Q: What does r2SCAN+D3(BJ) give for ordered Rb0.5K0.5LiSe in P4mm (biaxially strained by +3% in the (110) plane)?
A: The volume is 26.0 Å³/atom.

Task: estimate the LDA result for Ti3S2Se4 in P3m1 (+0.5% biaxial strain in the (0001) plane).
Answer: volume 19.2 Å³/atom

Q: What does PET-OMAD-S+D3(BJ) (machine-learned potential) give for CdZn2S2Se in I-4m2?
A: The volume is 21.4 Å³/atom.

Q: What does PET-OMAD-S (machine-learned potential) give for TiNi2 in Fd-3m (ε_[001] = +0.8%, uniaxial)?
A: The volume is 12.1 Å³/atom.

Task: estimate the N12 result for PbSiO4 in Cmmm.
Answer: volume 10.6 Å³/atom

Q: What does revTPSS give for β-NiAl (ε_[110] = +2%, uniaxial)?
A: The volume is 11.8 Å³/atom.
In experiments on unstrained NiAl (Pm-3m), the volume is 11.96 Å³/atom (diffraction).

Task: estimate the rev-vdW-DF2 result for ordered Ba5In0.5Ga0.5 in I4/mmm.
Answer: volume 53.2 Å³/atom

Q: What does Tersoff (force field) give for GeSi5 in Imm2 (at 6 GPa)?
A: The volume is 19.3 Å³/atom.

Task: estimate the r2SCAN result for Ca4Zr3PbO12 in Im-3m.
Answer: volume 14.1 Å³/atom

Task: estimate the HSE06 result for SrIrFeGe2 in I-4m2.
Answer: volume 19.1 Å³/atom

Q: What does r2SCAN give for Pt2Fe5Pd in I4/mmm?
A: The volume is 13.5 Å³/atom.

Q: What does PET-OMat-S (machine-learned potential) give for elpasolite K2LiAlH6?
A: The volume is 12.0 Å³/atom.

Task: estimate the MACE-MPA-0 (machine-learned potential) result for HfZrO in P3m1.
Answer: volume 15.8 Å³/atom

Q: What does BLYP give for Pt5Tl in Cmmm?
A: The volume is 17.9 Å³/atom.

Q: What does rev-vdW-DF2 give for CsAuZnTeSe in C2/m?
A: The volume is 32.1 Å³/atom.

Q: What does vdW-DF3-opt2 give for ordered In0.5Ga0.25Al0.25As in R3m?
A: The volume is 25.7 Å³/atom.

Q: What does HISS give for ordered Mg0.2Hg0.8S0.2Te0.8 in Imm2 (ε_[001] = -3%, uniaxial)?
A: The volume is 31.8 Å³/atom.

Task: estimate the r2SCAN+SOC result for Cu4SnSb in P4/mmm.
Answer: volume 16.0 Å³/atom

Task: estimate the MACE-MPA-0 (machine-learned potential) result for ScRh5 in Cmmm.
Answer: volume 14.8 Å³/atom

Q: What does MACE-MPA-0+D3(BJ) (machine-learned potential) give for InAlGa2Se6 in Cm?
A: The volume is 23.5 Å³/atom.

Task: estimate the HSE06+D3(BJ) result for ZrTiSe4 in P2/m (-2% uniaxial strain along [010]).
Answer: volume 21.7 Å³/atom
As measured, unstrained ZrTiSe4 (P2/m) has a volume of 23.13 Å³/atom (diffraction).

Q: What does PBEsol give for Cu2SnSb in P-6m2?
A: The volume is 18.6 Å³/atom.

Q: What does PBEsol give for Ba2CuPtGe6 in Amm2?
A: The volume is 20.8 Å³/atom.

Q: What does BLYP give for Mg3AlGaSe6 in R3m?
A: The volume is 26.9 Å³/atom.

Q: What does vdW-DF2 give for ordered Rb0.5Li0.5Br in Immm?
A: The volume is 32.9 Å³/atom.
Experiment gives Rb0.5Li0.5Br (Cmcm) a volume of 31.56 Å³/atom (diffraction).

Q: What does r2SCAN give for Sr7MgSi4 in P-43m?
A: The volume is 35.0 Å³/atom.

Task: estimate the HSE06 result for Zr2N2Se in C2/m.
Answer: volume 15.2 Å³/atom

Task: estimate the LDA result for CO2 in P42/mnm.
Answer: volume 12.3 Å³/atom
Measurements on CO2 (Pa-3) find a volume of 14.82 Å³/atom (150 K, diffraction).

Q: What does PBEsol give for ordered Si0.5Ge0.5 in P-3m1?
A: The volume is 21.3 Å³/atom.

Task: estimate the N12 result for Si2CGe in P63mc.
Answer: volume 14.5 Å³/atom

Q: What does PET-OMat-S+D3(BJ) (machine-learned potential) give for HfSSe in P3m1 (biaxially strained by -1.6% in the (0001) plane)?
A: The volume is 22.3 Å³/atom.

Task: estimate the PBEsol result for Cd2Mg5S7 in R3m.
Answer: volume 23.2 Å³/atom